Q: What does DFT-PBEsol give for Cu6FeGeS8 [F-43m] (at 5 GPa)?
A: The unit-cell parameter a is 10.19 Å, the density is 4.809 g/cm3, the average nearest-neighbour interatomic distance is 2.191 Å, the shortest S–neighbor distance in the first coordination shell is 2.139 Å, the longest S–X distance (X = first-shell neighbor) is 2.229 Å and the volume strain εV is -4.833 %.

Task: estimate the DFT-PBEsol result for rhombohedral ordered Si0.5Ge0.2Sn0.3 [#160] (under biaxial strain of -4.5% in the (0001) plane).
Answer: unit-cell parameter a 3.896 Å, c lattice constant 52.98 Å, density 4.591 g/cm3, average nearest-neighbour interatomic distance 2.439 Å, shortest Si–neighbor distance in the first coordination shell 2.350 Å and longest Si–X distance (X = first-shell neighbor) 2.545 Å

Task: estimate the DFT-PBEsol result for rhombohedral NiRuSi4 [#166] (under an applied pressure of 10 GPa).
Answer: unit-cell parameter a 3.785 Å, c lattice constant 19.12 Å, density 5.713 g/cm3, average nearest-neighbour interatomic distance 2.307 Å, shortest Ni–neighbor distance in the first coordination shell 2.279 Å and longest Ni–X distance (X = first-shell neighbor) 2.319 Å

Task: estimate the DFT-PBE result for monoclinic Mo3N4Nb [#12] (under biaxial strain of -0.5% in the (010) plane).
Answer: unit-cell parameter a 12.43 Å, b lattice parameter 2.888 Å, c lattice constant 9.928 Å, density 8.883 g/cm3, average nearest-neighbour interatomic distance 2.171 Å and shortest Mo–neighbor distance in the first coordination shell 2.164 Å

Task: estimate the DFT (r2SCAN) result for rhombohedral LiNbSe3 [#167] (under an applied pressure of 1 GPa).
Answer: unit-cell parameter a 6.744 Å, c lattice constant 16.96 Å, density 5.022 g/cm3, average nearest-neighbour interatomic distance 2.515 Å, shortest Li–neighbor distance in the first coordination shell 2.505 Å and longest Li–X distance (X = first-shell neighbor) 2.505 Å

Task: estimate the DFT (r2SCAN) result for trigonal ordered AlAs0.5Sb0.5 [#156] (under biaxial strain of -2% in the (0001) plane).
Answer: unit-cell parameter a 4.095 Å, c lattice constant 20.88 Å, density 4.117 g/cm3, average nearest-neighbour interatomic distance 2.511 Å, shortest Sb–neighbor distance in the first coordination shell 2.584 Å and longest Sb–X distance (X = first-shell neighbor) 2.665 Å

Task: estimate the DFT-PBE result for trigonal ordered Mg0.5Cd0.5S0.5Se0.5 [#156].
Answer: unit-cell parameter a 4.210 Å, c lattice constant 6.865 Å, density 3.903 g/cm3, average nearest-neighbour interatomic distance 2.554 Å, shortest Cd–neighbor distance in the first coordination shell 2.567 Å and longest Cd–X distance (X = first-shell neighbor) 2.638 Å

Q: What does PBE+D3(BJ) give for monoclinic AsClFeZn [#8] (under biaxial strain of +1.2% in the (001) plane)?
A: The unit-cell parameter a is 14.38 Å, the b lattice parameter is 4.084 Å, the c lattice constant is 6.986 Å, the density is 4.295 g/cm3, the average nearest-neighbour interatomic distance is 2.389 Å and the shortest Cl–neighbor distance in the first coordination shell is 2.433 Å.

Q: What does DFT-PBE give for rhombohedral ordered W0.25Mo0.75 [#166] ([1-100] axis strained uniaxially by +1.2%)?
A: The unit-cell parameter a is 9.033 Å, the c lattice constant is 2.735 Å, the density is 12.25 g/cm3, the average nearest-neighbour interatomic distance is 2.735 Å, the shortest W–neighbor distance in the first coordination shell is 2.735 Å and the longest W–X distance (X = first-shell neighbor) is 2.773 Å.

Task: estimate the rev-vdW-DF2 result for CdSn2CuO4 [P4mm] (at 3 GPa).
Answer: unit-cell parameter a 3.860 Å, c lattice constant 8.107 Å, density 6.562 g/cm3, average nearest-neighbour interatomic distance 2.124 Å, shortest O–neighbor distance in the first coordination shell 1.950 Å and longest O–X distance (X = first-shell neighbor) 2.311 Å

Q: What does DFT-PBEsol give for trigonal Si5Sn7 [#156] (under an applied pressure of 1 GPa)?
A: The unit-cell parameter a is 4.220 Å, the c lattice constant is 21.37 Å, the density is 4.894 g/cm3, the average nearest-neighbour interatomic distance is 2.574 Å, the shortest Sn–neighbor distance in the first coordination shell is 2.585 Å and the longest Sn–X distance (X = first-shell neighbor) is 2.767 Å.

Q: What does DFT-PBEsol give for orthorhombic ordered Al0.5Ga0.5P0.25Sb0.75 [#38]?
A: The unit-cell parameter a is 4.222 Å, the b lattice parameter is 8.448 Å, the c lattice constant is 11.94 Å, the density is 4.600 g/cm3, the average nearest-neighbour interatomic distance is 2.522 Å and the shortest P–neighbor distance in the first coordination shell is 2.430 Å.

Task: estimate the DFT (r2SCAN) result for In4Ga3As3Sb4 [Cm] (at 3 GPa).
Answer: unit-cell parameter a 18.75 Å, b lattice parameter 4.308 Å, c lattice constant 10.50 Å, density 5.838 g/cm3, average nearest-neighbour interatomic distance 2.561 Å and shortest In–neighbor distance in the first coordination shell 2.604 Å

Q: What does rev-vdW-DF2 give for monoclinic MnPTe3 [#12] (under biaxial strain of -1% in the (001) plane)?
A: The unit-cell parameter a is 7.244 Å, the b lattice parameter is 11.05 Å, the c lattice constant is 6.912 Å, the density is 6.013 g/cm3, the average nearest-neighbour interatomic distance is 2.487 Å and the shortest P–neighbor distance in the first coordination shell is 2.195 Å.

Task: estimate the DFT-PBE result for MgAgAs-type AuScSn.
Answer: unit-cell parameter a 6.512 Å, density 8.673 g/cm3, average nearest-neighbour interatomic distance 2.820 Å, shortest Sn–neighbor distance in the first coordination shell 2.820 Å and longest Sn–X distance (X = first-shell neighbor) 2.820 Å
In experiments on AuScSn (F-43m), a = 6.422 Å (MgAgAs type, X-ray powder diffraction).

Task: estimate the PBE+D3(BJ) result for hexagonal ordered W0.5Mo0.5PI [#187] (under an applied pressure of 4 GPa).
Answer: unit-cell parameter a 3.275 Å, c lattice constant 12.02 Å, density 8.858 g/cm3, average nearest-neighbour interatomic distance 2.595 Å, shortest Mo–neighbor distance in the first coordination shell 2.415 Å and longest Mo–X distance (X = first-shell neighbor) 2.415 Å

Task: estimate the DFT-PBE result for tetragonal Co6MoTa [#123] (under biaxial strain of +1.5% in the (001) plane).
Answer: unit-cell parameter a 3.663 Å, c lattice constant 7.122 Å, density 10.95 g/cm3, average nearest-neighbour interatomic distance 2.538 Å, shortest Ta–neighbor distance in the first coordination shell 2.589 Å and longest Ta–X distance (X = first-shell neighbor) 2.590 Å

Q: What does DFT (r2SCAN) give for AuCu3-type ThSn3 [Pm-3m]?
A: The unit-cell parameter a is 4.743 Å, the density is 9.156 g/cm3, the average nearest-neighbour interatomic distance is 3.354 Å, the shortest Th–neighbor distance in the first coordination shell is 3.354 Å and the longest Th–X distance (X = first-shell neighbor) is 3.354 Å.
Measurements on it find a = 4.721 Å (diffraction) and a density of 9.3 g/cm³ (L12, 298 K, X-ray powder diffraction).

Task: estimate the rev-vdW-DF2 result for GeSb2Te4 [R3m].
Answer: unit-cell parameter a 4.287 Å, c lattice constant 41.14 Å, density 6.289 g/cm3 and average nearest-neighbour interatomic distance 2.994 Å
Measurements on GeSb2Te4 (stable, layered, R-3m) find a density of 6.467 g/cm³ (calculated from lattice parameters).

Task: estimate the PBE+D3(BJ) result for monoclinic ordered Hf0.75Zr0.25Se0.75S0.25Te [#8] ([010] axis strained uniaxially by +0.8%).
Answer: unit-cell parameter a 26.33 Å, b lattice parameter 3.808 Å, c lattice constant 6.541 Å, density 7.343 g/cm3, average nearest-neighbour interatomic distance 2.702 Å and shortest S–neighbor distance in the first coordination shell 2.515 Å

Q: What does DFT-PBE give for a sheet of CdBr2?
A: The unit-cell parameter a is 4.058 Å, the average nearest-neighbour interatomic distance is 2.819 Å, the vertical height h between the lowest and highest atoms is 3.134 Å, the shortest Br–neighbor distance in the first coordination shell is 2.819 Å and the longest Br–X distance (X = first-shell neighbor) is 2.819 Å.

Q: What does DFT-PBEsol give for orthorhombic ordered MnSe0.5Te0.5 [#21] ([001] axis strained uniaxially by -1%)?
A: The unit-cell parameter a is 5.821 Å, the b lattice parameter is 5.999 Å, the c lattice constant is 5.861 Å, the density is 5.136 g/cm3, the average nearest-neighbour interatomic distance is 2.510 Å and the shortest Te–neighbor distance in the first coordination shell is 2.647 Å.

Task: estimate the DFT-PBEsol result for monoclinic ordered ZnTe0.75S0.25 [#8].
Answer: unit-cell parameter a 15.45 Å, b lattice parameter 4.167 Å, c lattice constant 7.194 Å, density 5.476 g/cm3, average nearest-neighbour interatomic distance 2.479 Å and conventional unit-cell parameter β 117.7 deg

Q: What does DFT-PBEsol give for trigonal ordered Ga0.5Al0.5N [#156] ([1-100] axis strained uniaxially by +1.5%)?
A: The unit-cell parameter a is 3.178 Å, the c lattice constant is 5.082 Å, the density is 4.705 g/cm3, the average nearest-neighbour interatomic distance is 1.912 Å, the shortest Al–neighbor distance in the first coordination shell is 1.900 Å and the longest Al–X distance (X = first-shell neighbor) is 1.917 Å.

Task: estimate the rev-vdW-DF2 result for CdCl2-type cobalt chloride [#166] (under biaxial strain of -2.25% in the (0001) plane).
Answer: unit-cell parameter a 3.399 Å, c lattice constant 17.38 Å, density 3.719 g/cm3, average nearest-neighbour interatomic distance 2.397 Å, shortest Cl–neighbor distance in the first coordination shell 2.397 Å and longest Cl–X distance (X = first-shell neighbor) 2.397 Å
Measurements on unstrained CoCl2 (R-3m) find a = 3.55 Å. Measurements on unstrained CoCl2 (hexagonal, R-3m) find a density of 3.36 g/cm³ (298 K).

Task: estimate the rev-vdW-DF2 result for hexagonal MoNbSe4 [#187] (under biaxial strain of -1.2% in the (0001) plane).
Answer: unit-cell parameter a 3.336 Å, c lattice constant 12.95 Å, density 6.717 g/cm3, average nearest-neighbour interatomic distance 2.565 Å, shortest Se–neighbor distance in the first coordination shell 2.545 Å and longest Se–X distance (X = first-shell neighbor) 2.586 Å

Q: What does DFT-PBEsol give for Hf5Zr2C7 [C2/m] (-3% biaxial strain in the (100) plane)?
A: The unit-cell parameter a is 11.03 Å, the b lattice parameter is 3.171 Å, the c lattice constant is 9.514 Å, the density is 11.62 g/cm3, the average nearest-neighbour interatomic distance is 2.252 Å and the shortest Zr–neighbor distance in the first coordination shell is 2.266 Å.

Q: What does DFT (r2SCAN) give for hexagonal Ir3LaSi2 [#191] (under an applied pressure of 2.5 GPa)?
A: The unit-cell parameter a is 5.609 Å, the c lattice constant is 3.655 Å, the density is 12.87 g/cm3, the average nearest-neighbour interatomic distance is 2.575 Å, the shortest Si–neighbor distance in the first coordination shell is 2.442 Å and the longest Si–X distance (X = first-shell neighbor) is 2.442 Å.

Task: estimate the DFT-PBEsol result for GeSiO4 [C2221].
Answer: unit-cell parameter a 7.076 Å, b lattice parameter 7.080 Å, c lattice constant 7.014 Å, density 3.114 g/cm3, average nearest-neighbour interatomic distance 1.649 Å and shortest O–neighbor distance in the first coordination shell 1.630 Å

Task: estimate the DFT-PBEsol result for BiAsO4 [I-4] (at 0.5 GPa).
Answer: unit-cell parameter a 5.757 Å, c lattice constant 8.054 Å, density 4.329 g/cm3, average nearest-neighbour interatomic distance 1.800 Å, shortest As–neighbor distance in the first coordination shell 1.716 Å and longest As–X distance (X = first-shell neighbor) 1.716 Å
In the lab, BiAsO4 (monoclinic, P21/c) at ambient pressure shows a density of 7.14 g/cm³ (298 K).

Q: What does DFT-PBEsol give for trigonal C2SiW [#156] ([11-20] axis strained uniaxially by -1.5%)?
A: The unit-cell parameter a is 3.091 Å, the c lattice constant is 16.70 Å, the density is 8.589 g/cm3, the average nearest-neighbour interatomic distance is 1.928 Å, the shortest W–neighbor distance in the first coordination shell is 2.012 Å and the longest W–X distance (X = first-shell neighbor) is 2.126 Å.

Task: estimate the DFT-PBEsol result for Lu2Zn17 [R-3m] (+0.8% biaxial strain in the (0001) plane).
Answer: unit-cell parameter a 8.820 Å, c lattice constant 12.77 Å, density 8.461 g/cm3, average nearest-neighbour interatomic distance 2.570 Å, shortest Zn–neighbor distance in the first coordination shell 2.502 Å and longest Zn–X distance (X = first-shell neighbor) 3.105 Å
In the lab, unstrained Lu2Zn17 (R-3m) shows a = 8.922, c = 13.102 Å (diffraction structure determination).